Computed values

* Cu₃TaS₂Te₂ in Cmm2, #35, at 6 GPa: r2SCAN calculated band gap 1.21 eV
* ZrCoZn in Cmcm, #63: OFR2 density of states within about 0.2 eV of the Fermi level 0.575 states/eV per atom
* Ti₂TaVC₄ in R3̄m, #166: PBEsol elastic constant C33 541.1 GPa, elastic constant C44 230.5 GPa, Poisson's ratio (Hill average) 0.210, longitudinal speed of sound in a polycrystal 8.601 km/s, transverse speed of sound in a polycrystal 5.213 km/s, elastic Debye temperature 799.6 K
* V₄Pt in C2/m, #12: BEEF-vdW (remark: without LO-TO splitting) highest zone-center phonon frequency 279 cm⁻¹
* Sc2AlN3 in I4/mmm: HSE06 lowest optical phonon at the zone centre (negative if imaginary) 59.54 cm⁻¹
* CdBe3S4 in R3m, at 0.5 GPa: SevenNet-0 (machine-learned potential) volume 16.7 Å³ per atom
* Nb₃W₂Al in P4/mmm, #123, at the lattice parameters of V₃W₂Al: r2SCAN resistivity times mean free path, ρλ (along c) 10.38 10⁻¹⁶ Ω m²
* Co₂AgAl in P3m1, #156, uniaxial [11̄00] strain of +1%: r2SCAN lattice constant a 2.728 Å, lattice constant c 8.416 Å, density 7.793 g/cm³, mean distance to the nearest neighbour 2.513 Å, shortest distance from Ag to its first shell of neighbours 2.699 Å, longest distance from Ag to its first shell of neighbours 2.800 Å
* GaAl₃N₃As in P3m1, #156, -0.8% equibiaxial strain in (0001): PBEsol density of states within about 0.2 eV of the Fermi level 0.163 states/eV per atom, energy relative to the unstrained cell 1.581 meV/atom, mean in-plane stress, positive in tension -2.146 GPa
* Cu₂HgSnSeTe₃ in Cm, #8: MACE-MPA-0 (machine-learned potential) lowest optical phonon at the zone centre (negative if imaginary) 35.29 cm⁻¹
* BaLa₂Cu in P4mm, #99: LDA (VWN) density of states within about 0.2 eV of the Fermi level 1.330 states/eV per atom, mean Fermi velocity 2.749 10⁵ m/s
* In₂SnPb in I4̄m2, #119, uniaxial [010] strain of +1%: LDA density of states within about 0.2 eV of the Fermi level 0.512 states/eV per atom, energy relative to the unstrained cell 0.172 meV/atom, uniaxial stress, positive in tension 0.168 GPa
* HfIn3N4 in Pm-3m, +0.8% biaxial strain in the (110) plane: PBEsol volume 12.8 Å³ per atom
* Ga3Al2P3Sb2 in R3m: PBEsol formation energy -0.25 eV per atom
* ordered AgI₀.₂₅Cl₀.₂₅Br₀.₅ in I4̄, #82: HLE16 mean electronic relative permittivity 2.999, long-wavelength refractive index (mean over directions) 1.732
* RbAgBr₂ in R3̄m, #166: PBEsol volume 29.7 Å³ per atom
* Cd₃HgZn₂Se₆ in Cm, #8: HSE06 mean electron effective mass 0.10 electron masses
* Cu3Pt in Pm-3m: PET-MAD-S 1.6 (machine-learned potential) formation energy -0.16 eV per atom [experiment: formation enthalpy = -43.2 kJ/mol]
* LaAuSn in P6₃/mmc, #194: r2SCAN formation energy -0.94 eV per atom
* Zr₃Hf₃Ge₂Si in P6̄2m, #189: PET-OMat-S (machine-learned potential) bulk modulus 125 GPa
* HfPtPdCu in I-4m2, +2.4% biaxial strain in the (001) plane: r2SCAN density of states within about 0.2 eV of the Fermi level 0.371 states/eV per atom, mean Fermi velocity 5.610 10⁵ m/s, mean in-plane stress, positive in tension 4.740 GPa
* WOCl₄ in I4, #79, +1% equibiaxial strain in (001), other strain components zero: HSE06 calculated band gap 2.58 eV
* PdGaO2 in R-3m: PBEsol (remark: without LO-TO splitting) highest zone-center phonon frequency 708 cm⁻¹
* Na₂MgSnSe₄ in I4̄, #82, at 2 GPa: r²SCAN+D3(BJ)-ATM (remark: without LO-TO splitting) highest zone-center phonon frequency 334 cm⁻¹